Cu2InAlO4 [P-3m1]
functional: HSE03
computed band gap Eg: 1.73 eV

In₆AsSb₅ [P3m1, #156], +3% equibiaxial strain in (0001)
functional: DFT (PBEsol)
strain-induced change in total energy: 15.64 meV/atom
⟨σ∥⟩ (tension positive): 2.419 GPa

chalcopyrite CuGaSe₂ [I4̄2d, #122], +0.5% uniaxial deformation along [001]
functional: DFT (PBEsol)
remark: without LO-TO splitting
maximum zone-center phonon frequency (no LO-TO splitting): 244 cm-1
experimental value: unstrained CuGaSe2 (I-42d): highest zone-centre phonon = 257 cm⁻¹ (polarised infrared reflectivity)

In₂GaAlO₆ [P6̄m2, #187], -0.75% equibiaxial strain in (0001)
functional: DFT (PBE)
strain-induced change in total energy: 1.255 meV/atom
⟨σ∥⟩ (tension positive): -2.344 GPa

Al₃PN₂ [Cmc2₁, #36], -4.5% uniaxial deformation along [001]
functional: DFT-LDA
electron band mass: 0.36 mₑ

magnetite (Fe3O4) [Fd-3m], -0.8% biaxial strain in the (001) plane
functional: DFT (PBEsol)
ρ_calc: 5.463 g/cm3
average nearest-neighbor distance: 1.901 angstrom
minimum first-shell distance around O: 1.853 angstrom
d_max from O to its first coordination shell: 2.041 angstrom
strain component in the direction normal to (001): 0.963 %
experimental value: unstrained Fe3O4 (spinel, Fd-3m): density = 5.24 g/cm³ (X-ray density)

KLiPdBr4 [Pmmm]
functional: r2SCAN meta-GGA
remark: doubtful: it includes the strain energy of another functional's geometry
E_f: -1.29 eV/atom

ZrSnS₄, two-dimensional crystal, under an in-plane biaxial strain of -1%
functional: DFT (PBE)
average nearest-neighbor distance: 2.566 angstrom
thickness d from the bottommost to the topmost atom: 2.966 angstrom
minimum first-shell distance around S: 2.561 angstrom
d_max from S to its first coordination shell: 2.644 angstrom

PbSb2O6-type SrSb₂O₆ [P3̄1m, #162], +3% biaxial strain in (0001), no Poisson relaxation
functional: HSE06@PBE
computed band gap Eg: 3.79 eV
experimental value: unstrained SrSb2O6 (P-31m): band gap = 5.0 eV (powder, optical)

InGa₂Sb₂As [I4̄m2, #119]
functional: r2SCAN meta-GGA
computed band gap Eg: 0.00 eV

MgZnO₂ [P4̄m2, #115], +1% equibiaxial strain in (001)
functional: DFT (PBE)
strain component in the direction normal to (001): -1.555 %

HoCo5Si [P63/mmc]
functional: DFT (PBE)
E_f: -0.22 eV/atom